{"compound": "AlGaMgO4", "space_group": "R3m", "method": "HSE06 hybrid DFT", "calculated energy gap [eV]": 4.71}
{"compound": "carbon (C)", "space_group": "#227", "observed": "smallest direct gap 7.3 eV (ultraviolet reflectance with Kramers-Kronig analysis)", "method": "HSE06 hybrid DFT", "calculated smallest direct gap [eV]": 7.027}
{"compound": "MgHg₇O₈", "space_group": "#156", "method": "DFT (PBEsol)", "formation energy [eV per atom]": -0.50}
{"compound": "GeSi₇", "space_group": "#146", "system": "+2.4% biaxial strain in the (0001) plane", "method": "DFT (PBEsol)", "V/N [Å3/atom]": 18.9}